Task: estimate the DFT (PBEsol) result for Ga<sub>4</sub>Mn in Im-3m, #229 (+2.4% (001) biaxial strain).
Answer: density of states within about 0.4 eV of the Fermi level 0.374 states/eV per atom, largest spin moment on one atom 1.121 μB and mean in-plane stress, positive in tension 4.562 GPa
Experiment gives unstrained Ga4Mn (cubic PtHg4 type, Im-3m) an ordered moment of 0.8 μB (for Mn, 1.5 K, neutron powder diffraction).